GFN1-xTB (tight binding) run on NbW₃S₈ [Pmm2], -0.5% biaxial strain in the (010) plane finished: computed E_gap = 0.00 eV
DFT (PBE) run on In₃GaP₄ [Cm], +0.5% biaxial strain in the (100) plane finished: volume per atom = 25.2 Å³ per atom
DFT-LDA run on Cu2Co3Pt [Cmmm] finished: computed E_gap = 0.00 eV
rev-vdW-DF2 run on SnCdO₂ [Cm] finished: computed direct gap Eg,dir = 1.507 eV
DFT-LDA run on CoNi₃GeSi₃ [Pm] finished: density of states within about 0.2 eV of the Fermi energy = 0.267 states/eV per atom
r2SCAN meta-GGA run on CrTi6C4Al [P-6m2], +1% biaxial strain in the (0001) plane finished: density of states within about 0.4 eV of the Fermi energy = 0.388 states/eV per atom, spin polarisation in the vicinity of the Fermi level = 6.67 %, max. atomic spin moment ms = 3.337 μB, E(ε) − E(0) = 3.051 meV atom⁻¹, average in-plane normal stress (+ tensile, − compressive) = 3.969 GPa
DFT (PBE) run on Sn₂GeSiO₈ [Cmmm], +4.5% biaxial strain in the (001) plane finished: lattice constant a = 6.715 Å, unit-cell parameter b = 6.863 Å, cell length c = 5.919 Å, ρ_calc = 5.675 g/cm3, mean nearest-neighbour distance = 1.921 Å, shortest bond length from Sn to its first coordination sphere = 2.041 Å
HSE06@PBE run on HfZr₃O₈ [P-4m2], -1.5% biaxial strain in the (001) plane finished: computed direct gap Eg,dir = 6.264 eV
SevenNet-0 (machine-learned potential) run on Sn2TiBiO6 [Fm-3m] (remark: without LO-TO splitting) finished: maximum zone-center phonon frequency (no LO-TO splitting) = 708 cm⁻¹
DFT-LDA run on ZnSnGe2O4 [I4mm] finished: CBM effective mass = 0.64 m₀
DFT (PBE) run on IrRuGe2 [Pmc21] finished: density of states within about 0.2 eV of the Fermi energy = 0.436 states/eV per atom
DFT-LDA run on Janus SnSSe [P3m1], -0.5% biaxial strain in the (0001) plane (remark: doubtful: the k-points may have missed a band edge, or a crossing of bands) finished: computed E_gap = 0.65 eV [expt.: SnSSe (alloy, P-3m1): band gap = 1.59 eV (nanostructure, diffuse reflectance)]
DFT (PBEsol) run on As₃Sb [Pm], at 2 GPa finished: longest center-to-vertex distance in the As coordination polyhedron = 3.181 Å, (V − V0)/V0 = -3.664 %
HSE06@PBE run on WMoSe₂Te₂ [P3m1], +2% biaxial strain in the (0001) plane (remark: doubtful: the step to a band edge, which was taken from another method's bands, may not hold here) finished: computed direct gap Eg,dir = 1.516 eV
DFT (PBE) run on Pb₂HfTiO₆ [P4mm], +1.5% biaxial strain in the (100) plane, other dimensions held (remark: without LO-TO splitting) finished: maximum zone-center phonon frequency (no LO-TO splitting) = 726 cm⁻¹
PET-MAD-S 1.6+D3(BJ) (machine-learned potential) run on BiAsSe₂Te [R3m] finished: minimum optical phonon frequency ω_min at the Γ point (imaginary modes negative) = 43.75 cm⁻¹
PET-MAD-S 1.6 (machine-learned potential) run on ScYOsMg [F-43m] finished: minimum optical phonon frequency ω_min at the Γ point (imaginary modes negative) = 110.3 cm⁻¹
MACE-MPA-0 (machine-learned potential) run on WMo₆C₇ [P-6m2], at 4 GPa finished: volume per atom = 10.2 Å³ per atom
DFT (PBEsol) run on Ge₅SSe₂Te₂ [Cm] finished: lattice constant a = 7.139 Å, unit-cell parameter b = 3.999 Å, cell length c = 16.33 Å, ρ_calc = 5.805 g/cm3, mean nearest-neighbour distance = 2.659 Å, β angle of the conventional unit cell = 97.32 deg
SevenNet-0 (machine-learned potential) run on HfGe₂SiO₈ [Pmmm] finished: volume per atom = 10.1 Å³ per atom
RPBE run on CuRu₂P₂I₂ [F-43m], -0.5% uniaxial strain along [111] finished: computed E_gap = 0.00 eV
PET-OMAD-S (machine-learned potential) run on Hg₅SeTe₄ [R3m] finished: compression modulus = 42 GPa
r2SCAN meta-GGA run on SnSi₁₁ [Cm] finished: computed E_gap = 0.47 eV
PET-MAD-S 1.6 (machine-learned potential) run on Zn5S3Te2 [R3m] finished: compression modulus = 60 GPa